Simulation summary

Within BEEF-vdW, Ir substituting for Mg in MgO2 (Pa-3) (1 in 8) is found to have a calculated largest energy gap near the Fermi level of 1.040 eV and a calculated energy separation between the highest filled and lowest empty states of 0.000 eV. Experiment gives MgO2 (Pa-3) an optical gap of 4.41 eV (nanostructure, UV-Vis absorption).
disodium peroxide (P63/mmc) was studied in DFT-r2SCAN, where its calculated largest energy gap near the Fermi level equals 2.449 eV and its calculated energy separation between the highest filled and lowest empty states equals 2.449 eV.
A neutral Cs vacancy in CsTlBr2 (R-3m) (28-atom cell) was studied in DSH (remark: doubtful: the k-mesh, or the interpolation on it, may be too coarse), where its calculated largest energy gap near the Fermi level equals 4.166 eV.
Rb3RhH6 (Fm-3m) was studied in DD-PBE0, where its calculated largest energy gap near the Fermi level equals 5.889 eV and its calculated energy separation between the highest filled and lowest empty states equals 5.889 eV.
The Sb_Si defect (site 1 of 2) in two-layer pseudowollastonite (monocalcium silicate) (C2/c) (substituted fraction x = 1/6) was studied in DD-r2SCANH, where its calculated largest energy gap near the Fermi level equals 4.295 eV, its calculated energy separation between the highest filled and lowest empty states equals 4.295 eV, its total spin magnetic moment of the cell equals 1 μB and its maximum atom-resolved spin moment equals 0.286 μB.
The Nb_Ta defect (site 2 of 2) in calciotantite (CaTa4O11) (substituted fraction x = 1/8) was studied in PBE0, where its calculated largest energy gap near the Fermi level equals 5.707 eV and its calculated energy separation between the highest filled and lowest empty states equals 5.707 eV. Measurements on undoped CaTa4O11 (P6322) find a band gap of 4.5 eV (optical transmission).
Within r2SCAN+rVV10, the v_S^0 defect (site 1 of 7) in ordered Hf0.75Zr0.25S1.75Se0.25 (Pm) (24-atom simulation cell) (remark: doubtful: the moment doesn't fit the electron count, so bands are partly filled on this k-mesh) is found to have a calculated largest energy gap near the Fermi level of 0.287 eV and a calculated energy separation between the highest filled and lowest empty states of 0.000 eV.
Within TASK, the Cl_Te defect (site 1 of 6) in MgCd4HgTe6 (Cm) (substituted fraction x = 1/18) is found to have a calculated largest energy gap near the Fermi level of 1.489 eV and a calculated energy separation between the highest filled and lowest empty states of 0.000 eV.
Within HISS, Sr substituting for La in a sheet of LaTlI (1 in 8) (remark: doubtful) is found to have a calculated largest energy gap near the Fermi level of 0.521 eV, a total spin magnetic moment of the cell of 0.500 μB and a maximum atom-resolved spin moment of 0.034 μB.
Within B3PW91, the Mg_Ca defect (site 1 of 2) in Ca2CrN3 (P-1) (substituted fraction x = 1/12) is found to have a calculated largest energy gap near the Fermi level of 2.365 eV and a calculated energy separation between the highest filled and lowest empty states of 2.365 eV.
Within WC, BaMnWO6 (P312) is found to have a calculated largest energy gap near the Fermi level of 1.536 eV and a calculated energy separation between the highest filled and lowest empty states of 1.536 eV.
A vanadium dopant on a Pt site (site 3 of 3) in a sheet of ordered PtS1.5Se0.5 (substituted fraction x = 1/12) was studied in HISS, where its calculated largest energy gap near the Fermi level equals 1.902 eV, its calculated energy separation between the highest filled and lowest empty states equals 1.902 eV, its total spin magnetic moment of the cell equals 1 μB and its maximum atom-resolved spin moment equals 1.117 μB.
The v_Mg^0 defect in MgPbSnS3 (P3m1) (24-atom simulation cell) was studied in r2SCANh, where its calculated largest energy gap near the Fermi level equals 1.192 eV and its calculated energy separation between the highest filled and lowest empty states equals 1.192 eV.
Ga2Se2Te (I41md) was studied in PBEsol0, where its calculated largest energy gap near the Fermi level equals 3.240 eV and its calculated energy separation between the highest filled and lowest empty states equals 3.240 eV.
Within r2SCAN0, spinel GeCu2O4 (I41/amd) is found to have a calculated largest energy gap near the Fermi level of 4.855 eV, a calculated energy separation between the highest filled and lowest empty states of 4.855 eV and a maximum atom-resolved spin moment of 0.803 μB. As measured, GeCu2O4 (I41/amd) has an ordered moment of 0.89 μB (for Cu, 2 K, neutron powder diffraction).
Within DFT-r2SCAN, the Sr_Na defect (site 1 of 2) in KNa2SbCl6 (R3) (substituted fraction x = 1/8) is found to have a calculated largest energy gap near the Fermi level of 3.211 eV and a calculated energy separation between the highest filled and lowest empty states of 0.000 eV.